First-principles data

| formula | space group | system | method | remark | result | experimental value |
|---|---|---|---|---|---|---|
| NaKTe | No. 129 | - | HSE06 hybrid DFT | - | theoretical band gap 2.9 eV | - |
| ZrHfN2 | No. 123 | in the unit cell of HfZrC2 | DFT (PBEsol) | - | basal-plane resistivity scaling figure of merit (ρ_0λ) 6.834 10⁻¹⁶ Ω m²; product of resistivity and electron mean free path along the c direction 6.785 10⁻¹⁶ Ω m² | - |
| AlRu2Ni | No. 216 | - | DFT (PBEsol) | - | density of electronic states g(E) within roughly 0.2 eV on either side of the Fermi level 1.209 states/eV per atom; avg. Fermi velocity v_F 1.604 10⁵ m/s | - |
| AlAg2Ni | No. 216 | - | DFT (PBE) | - | density of electronic states g(E) within roughly 0.2 eV on either side of the Fermi level 0.409 states/eV per atom; avg. Fermi velocity v_F 8.616 10⁵ m/s | - |
| PbFI | P4/nmm | - | DFT (PBEsol) | - | average electron effective mass 0.36 m_e | - |
| TaHfC2 | No. 123 | - | PET-OMat-S (machine-learned potential) | - | Voigt–Reuss–Hill shear modulus 193.1 GPa; E_Hill 468.2 GPa; C11 515.8 GPa; C12 181.9 GPa; C13 111.8 GPa; C33 598.1 GPa | TaHfC2 (alloy, Fm-3m): Young's modulus 559.3 GPa |
| cadmium telluride | - | +1.5% uniaxial deformation along [001] | Stillinger-Weber (force field) | - | volume per atom 35 Å³/atom | unstrained CdTe (F-43m): volume 34.01 Å³/atom (diffraction) |
| PdSiGe | No. 119 | - | DFT (PBEsol) | - | density ρ 6.806 g/cm³; average nearest-neighbour interatomic distance 2.596 Å; a-axis lattice constant 3.643 Å; lattice parameter c 7.617 Å; avg. NN distance at the Si site (10 neighbors) 2.813 Å | - |
| calcium cyanamide | No. 166 | - | DFT-LDA | - | average electron effective mass 0.59 m_e | - |
| delafossite copper aluminum oxide | No. 166 | - | DFT (PBE) | - | frequency of the lowest Γ-point optical mode (negative values denote imaginary frequencies) 152.1 cm^-1 | - |
| Sc2InN3 | I4/mmm | - | r2SCAN+rVV10 | doubtful | harmonic mean of the directional hole effective masses 0.492 m_e | - |
| YAlN2 | P3m1 | -3% biaxial strain in the (0001) plane | PBEsol+SOC | - | average electron effective mass 0.27 m_e | - |
| fluorite-type In2Au | - | biaxially strained by +1.6% in the (001) plane | DFT-LDA | - | density of electronic states g(E) within roughly 0.2 eV on either side of the Fermi level 0.344 states/eV per atom; avg. Fermi velocity v_F 11.46 10⁵ m/s | - |
| HgZn3Te4 | No. 215 | - | DFT (PBE) | - | theoretical band gap 0.5 eV | - |
| NbTaP2 | No. 187 | - | MACE-MPA-0 (machine-learned potential) | without LO-TO splitting | highest-frequency Γ mode without LO–TO splitting 250 cm^-1 | - |
| Ga3BP4 | No. 215 | - | DFT (PBEsol) | doubtful | average ε_∞ 11.16; directionally averaged lattice thermal conductivity κ_L at 300 K 46.85 W/(m K); directionally averaged lattice thermal conductivity at 300 K without isotope scattering 49.68 W/(m K); direction-averaged n(0) 3.341 | - |